KNa2Au3C6 (C2/m) by DSH -> calculated electronic band gap 3.08 eV
KAsF6 (C2/m), (001) surface, 16.8 Å film by HSE06 -> calculated electronic band gap 8.36 eV
AuAg4Sn, (010) film, about 9 Å thick (on the ordered crystal's own axes), with Sb for the outermost Sn by PBEsol+D3 -> calculated electronic band gap 0.00 eV
ilmenite-type ZnSnO3 (R-3), (10-11) surface, 13.1 Å film by HSE06 -> calculated electronic band gap 3.00 eV; vs experiment: bulk ZnSnO3 (R-3): band gap 3.7 eV (powder, optical absorption)
rhombohedral Sc2TeSe (No. 166), (11-20) face, t_film = 13.8 Å by r2SCAN+D3(BJ) -> calculated electronic band gap 0.00 eV
AgCu2Al (P4mm), (110) surface, 10.9 Å film by HSE06 -> calculated electronic band gap 0.00 eV
Pt2Pd5 (C2/m), (001) surface, 12.2 Å film by r2SCAN -> calculated electronic band gap 0.00 eV
monoclinic Ba2Ga2Al2Se7S (No. 8) by DD-r2SCANH -> calculated electronic band gap 3.51 eV
tetragonal K2MoOF5 (No. 107) by PBEsol -> calculated electronic band gap 1.02 eV
triclinic Ca3MgHg4As4 (No. 1) by r2SCAN -> calculated electronic band gap 0.22 eV
rhombohedral TaSe2 (No. 166), ultrathin sheet, 1L by r2SCAN+D3(BJ) -> calculated electronic band gap 0.00 eV; vs experiment: bulk TaSe2 (P63/mmc): band gap 0 eV (a metal, no gap)
CaPdAuGa2, (100) film, about 8 Å thick (on the ordered crystal's own axes), with Cd for the outermost Au by HSE06 -> calculated electronic band gap 0.00 eV
monoclinic Sr2Pd3Au3Ga2 (No. 12) by HSE06 -> calculated electronic band gap 0.00 eV
AgBS2, (001)-cut slab, roughly 9 angstroms thick, using the ordered phase's crystallographic axes, outermost sulfur atoms replaced by tellurium by HSE06 -> calculated electronic band gap 2.37 eV
NiAgCu4 (P-3m1), (10-10) surface, 6.7 Å film by HSE06 -> calculated electronic band gap 0.00 eV
monoclinic Rb2LaInO4 (No. 10) by HSE06 -> calculated electronic band gap 3.37 eV
MnAg3S4 (I-42m) by HSE12s -> calculated electronic band gap 0.00 eV
rhombohedral YZrHCl (No. 160), (11-20) face, t_film = 5.3 Å by PBEsol -> calculated electronic band gap 0.00 eV
tetragonal Sn5As4P (No. 139), (100) face, t_film = 8.0 Å by HISS -> calculated electronic band gap 0.00 eV
rhombohedral SnZnSSe (No. 160), ultrathin sheet, 3L by rev-vdW-DF2 -> calculated electronic band gap 0.99 eV
orthorhombic Mn2Fe2CoPd2Ni (No. 69) by HISS -> calculated electronic band gap 0.00 eV
CsRbAu2 (Amm2) by HSE06 -> calculated electronic band gap 0.35 eV
monoclinic Ti2Zr2Se7Te (No. 6) by rev-vdW-DF2 -> calculated electronic band gap 0.00 eV
tetragonal GdNbO4 (No. 88), (001) face, t_film = 8.3 Å by HSEsol -> calculated electronic band gap 5.21 eV; vs experiment: bulk GdNbO4 (monoclinic fergusonite, C2/c): band gap 4.93 eV (powder, UV-vis diffuse reflectance)